compound & space group & case & theory & remark & calculated minimum vertical band gap [eV] & experiment \\
\hline
trigonal ordered Cd$_{0.25}$Zn$_{0.75}$S & P3m1, trigonal & (0001) biaxial strain, ε$_{∥}$ = +2%, ε$_{⊥}$ = 0 & HSE06 & - & 2.756 & Cd0.25Zn0.75S (alloy, P63mc): band gap 3.2 eV (film, optical absorption) \\
CuAu-I ordered GaInAs2 & P-4m2 & - & r2SCAN0 & - & 1.588 & Ga0.5In0.5As (alloy, F-43m): band gap 0.72 eV (polycrystal, 300 K, direct, n = 5e16 to 2.5e18 cm-3, photoconductivity) \\
monoclinic TiGeO$_{4}$ & P2$_{1}$/c, monoclinic & -4.5% uniaxial deformation along [100], cell otherwise fixed & PBEsol & - & 1.631 & - \\
zinc-blende ZnS & F-43m & -1.5% biaxial strain in the (001) plane & PBEsol & - & 2.079 & unstrained ZnS (zincblende, F-43m): band gap 3.54 eV (300 K, direct) \\
tetragonal Ba$_{3}$HfTi$_{2}$O$_{9}$ & P4mm, tetragonal & uniaxial [001] strain of -1% & r2SCANh & - & 3.132 & - \\
orthorhombic AlBN$_{2}$ & Amm2, orthorhombic & P = 2 GPa & PBE+D3 & - & 2.980 & - \\
tetragonal ordered BaTi$_{0.5}$Zr$_{0.5}$O$_{3}$ & P4/mmm, tetragonal & - & PBE & - & 2.318 & - \\
monoclinic ordered GeS$_{0.5}$Te$_{0.5}$ & Pm, monoclinic & (001) biaxial strain, ε$_{∥}$ = +1.6%, ε$_{⊥}$ = 0 & HSE06 & - & 0.583 & - \\
ZrHf3O8 & C222 & - & PBE & - & 4.341 & - \\
cubic BaZrO$_{3}$ & Pm$\bar{3}$m, cubic & biaxially strained by +1% in the (110) plane & r2SCAN & - & 3.883 & unstrained BaZrO3 (cubic perovskite, Pm-3m): smallest direct gap 4.89 eV (UV-visible transmittance) \\
InS & Pnnm & +3% shear strain between [100] and [001] & r2SCAN & - & 2.121 & unstrained InS (orthorhombic, Pnnm): smallest direct gap 2.58 eV (single crystal, 10 K, optical absorption) \\
R-Nb2O5 & C2/m & -1% biaxial strain in the (001) plane & HSE06@PBE & doubtful: the result may owe much to the strain of another method's geometry & 5.094 & unstrained Nb2O5 (orthorhombic, Pbam): band gap 3.5 eV \\
orthorhombic ordered Mg$_{0.8}$Cd$_{0.2}$O & Immm, orthorhombic & - & mBJ & - & 4.676 & - \\
w-BN & P6$_{3}$mc, hexagonal & +2.4% uniaxial deformation along [1$\bar{1}$00], cell otherwise fixed & GW (G₀W₀@PBEsol) & - & 9.731 & BN (hexagonal (h-BN), P63/mmc): smallest direct gap 6.45 eV (film, doped, 300 K, photocurrent excitation spectroscopy) \\
diamond (C) & - & - & rVV10 & - & 5.639 & smallest direct gap 7.3 eV (diamond, Γ25'v to Γ15c) \\
trigonal TiSi$_{7}$C$_{8}$ & P3m1, trigonal & - & B3LYP & - & 2.929 & - \\
rhombohedral Cs$_{6}$OBr$_{4}$ & R$\bar{3}$c, rhombohedral & - & HSE06@PBE & - & 3.307 & - \\
orthorhombic ordered Cd$_{0.8}$Hg$_{0.2}$S & Imm2, orthorhombic & biaxially strained by +3% in the (001) plane & HSE06+D3(BJ) & - & 1.613 & - \\
half-Heusler ScNiSb & F-43m & - & HSE06 & - & 1.581 & - \\
SnSi5C6 & R3 & - & PBE & - & 2.634 & - \\
rock-salt MgS & Fm-3m & - & LDA (VWN)+SOC & - & 3.357 & - \\
Mg2GeZnO4 & R3m & on the lattice of Mg2CdZnO4 & HSE03 & - & 2.957 & - \\
alpha-WO$_{3}$ & P4/nmm, tetragonal & biaxially strained by -3% in the (001) plane & HSE06@PBE & - & 2.207 & unstrained WO3 (P21/c): smallest direct gap 3.5 eV (direct optical gap, photoelectrochemical) \\
spinel Zr$_{3}$N$_{4}$ & - & - & GLLB-SC & - & 2.244 & Zr3N4 (cubic (c-Zr3N4), I-43d): band gap 1.6 eV \\
vacancy-ordered double perovskite Rb$_{2}$SnBr$_{6}$ & Fm$\bar{3}$m, cubic & - & HSE06@PBE & - & 2.199 & - \\
monoclinic ordered MgGe$_{0.5}$Si$_{0.5}$O$_{3}$ & Cc, monoclinic & - & HSE06@PBE & - & 5.396 & - \\
Mg2LaTe3F & P-6m2 & +2.4% biaxial strain in the (0001) plane & PBE0@PBE & - & 3.187 & - \\
ZrMo$_{2}$O$_{8}$ & - & 2D sheet & HSEsol & - & 4.799 & - \\
Zn2SnSiO6 & R3 & +1.12% shear strain between [0001] and [1-100] & PBE+D3(BJ) & - & 1.829 & - \\
B4NPAs2 & Pmm2 & - & r2SCAN+rVV10 & doubtful: the gap is so narrow that the bands may be crossed or inverted & 0.615 & - \\
Ge3Si3N8 & Pm & -0.75% biaxial strain in the (100) plane & PBE & - & 3.199 & - \\
HfZrN2Br2 & - & sheet & HSE06 & - & 3.321 & - \\